First-principles data

Measurements on InN (P63mc) find a volume of 15.39 Å³/atom (diffraction). With PBE, we obtain for rock-salt InN (Fm-3m) an average volume per atom of 13.2 Å³/atom. Calculations on B3 aluminum phosphide with PBEsol yield an average volume per atom of 20.4 Å³/atom. With PET-OMAD-S (machine-learned potential), we obtain for MgZnTe2 (P-4m2) an average volume per atom of 30.6 Å³/atom. With AM05, we obtain for YB6 (Pm-3m) (at 5 GPa) an average volume per atom of 9.4 Å³/atom.